DFT (PBE) gives a (11-20)-oriented surface of CuPt-ordered Al0.5Ga0.5As (space group R3m, no. 160) (8.1-Å-thick slab) a calculated smallest valence-to-conduction band gap at the same k-point of 1.408 eV. DFT (r2SCAN) gives the (010) surface of LaTaO4 (space group P2/c) (17.0 Å film) a surface energy per unit area of 0.71 J/m2. PW91 predicts that an ultrathin sheet of ZrSSe has an ionization potential (IP) of 5.95 eV. DFT (PBE) predicts that a (11-20)-oriented surface of GaInS3 (space group R3c, no. 161) (6.4-Å-thick slab) has a calculated band gap of 1.19 eV. Experiment gives bulk GaInS3 (P61) a band gap of 2.73 eV (imaging spectroscopic ellipsometry).